Computed values

Within r²SCAN, CuMg2WO6 [P1] is found to have a conduction-band effective mass at 7° from the a axis of 7.8 m₀ and an electron effective mass me* at 22° from c of 35 m₀. Within HSE06, Sr3O5H4 [P-3m1] is found to have a calculated minimum direct band gap of 5.01 eV and a calculated band gap in the presence of spin-orbit coupling of 4.99 eV. thallium aluminum sulfate [P-3m1] was studied in r²SCAN, where its electron effective mass m* equals 0.80 m₀. Ir-193 Mossbauer data on Ir5Ba6O16 [Cmce] was studied in r²SCAN, where its mean isomer shift δ with respect to metallic iridium equals -0.91 mm/s. Within r²SCAN, AgPt9Rh2 [P4/mmm] is found to have a formation energy of -0.01 eV per atom. Sr2PdSi2 [C2/m] was studied in r²SCAN, where its formation energy equals -0.64 eV per atom. Within HSE06, Cu6PS5Br [R3c] is found to have a calculated bandgap of 1.96 eV. Experiment gives Cu6PS5Br (F-43m) a band gap of 2.2 eV (powder, UV-vis-NIR diffuse reflectance). Within r²SCAN, InAgY [P6_3/mmc] is found to have a ρλ along the worst axis of 18.2 ×10⁻¹⁶ Ω m². C14H20O6 [P-1] was studied in r2SCAN+rVV10, where its stiffness coefficient c24 equals 0.6 GPa, its stiffness coefficient c25 equals 1.1 GPa, its stiffness coefficient c26 equals 7.2 GPa, its stiffness coefficient c34 equals 0.1 GPa, its stiffness coefficient c35 equals -0.4 GPa and its stiffness coefficient c36 equals -3.8 GPa. Within r2SCAN shifted to the HSE06 gap with spin–orbit coupling, Sr2ZnBiSb [Cmc21] is found to have a refractive index n along [100] at λ = 589 nm of 4.08, an index of refraction for b-polarized light (589 nm) of 4.19 and a n (E ∥ c, λ = 589 nm) of 4.42. Within r²SCAN, IrRuYSi2 [I-4m2] is found to have an electric field gradient Vzz at Si of 1.17 ×10²¹ V/m² and an asymmetry parameter of the electric field gradient at Si of 0.62. Ir2BaO6 [R3] was studied in r²SCAN, where its incompressibility equals 90 GPa. Within r²SCAN, CoMg14Y [Pm] is found to have a cell volume per atom of 22.4 A^3/atom. CdHg3Cl8 [R-3m] was studied in r2SCAN+rVV10, where its electron density-of-states effective mass equals 0.39 m₀, its effective density of states for electrons at T = 300 K equals 6e+18 cm⁻³, its ΔE to next CB equals 0.55 eV, its mh equals 2.2 m₀, its density of states effective mass of holes equals 7.9 m₀ and its hole effective density of states (Nv) at 300 K equals 5.5e+20 cm⁻³. C6H6Br2Cl2CuN4 [C2/c] was studied in r2SCAN+rVV10, where its hole mass along the a-axis equals 2.2 m₀, its hole eff. mass (b direction) equals 15 m₀ and its hole effective mass along c equals 35 m₀. Sn2Rb2SbP [P3m1] was studied in r2SCAN shifted to the HSE06 gap with spin–orbit coupling, where its refractive index in the long-wavelength limit equals 3.15, its ion-clamped dielectric constant equals 9.92, its real part of the complex refractive index at 589 nm equals 3.80, its long-wavelength birefringence equals 0.371, its birefringence Δn at 589 nm equals 1.221 and its direct absorption onset at α = 1 μm⁻¹ equals 0.66 eV. AmAl2S4 [Cccm] was studied in r2SCAN shifted to the HSE06 gap, where its refractive index in the long-wavelength limit equals 2.23, its ion-clamped dielectric constant equals 4.96, its real part of the complex refractive index at 589 nm equals 2.35, its long-wavelength birefringence equals 0.012, its birefringence Δn at 589 nm equals 0.023 and its direct absorption onset at α = 1 μm⁻¹ equals 2.44 eV. In2AlSbSe6 [C2/c] was studied in r2SCAN+rVV10, where its Bader partial charge averaged over In sites equals 1.13 e, its Bader partial charge averaged over Al sites equals 2.20 e, its Bader partial charge averaged over Sb sites equals 1.05 e and its Bader partial charge averaged over Se sites equals -0.92 e. Within r²SCAN, Ir4Sc3P4 [Immm] is found to have a DOS at the Fermi level (SOC included) of 0.35 per eV per atom and an atomisation energy per atom including spin-orbit effects of 5.75 eV per atom. Within r²SCAN, WMo2Fe [Cmm2] is found to have a DOS at the Fermi level (SOC included) of 0.53 per eV per atom. IrNi3Sb8 [P2/m] was studied in r²SCAN, where its ε1 at 633 nm equals 9.0 and its imaginary permittivity ε″ at 633 nm equals 29. AuKH [C2/m] was studied in r²SCAN, where its calculated bandgap equals 1.01 eV. Within r²SCAN, Ir-193 Mossbauer data on Al4IrY [Pmma] is found to have a chemical isomer shift of Ir relative to iridium metal of 0.80 mm/s. Within r2SCAN+rVV10, Rb4Y3USe8 [R-3m] is found to have a calculated bandgap of 0.23 eV.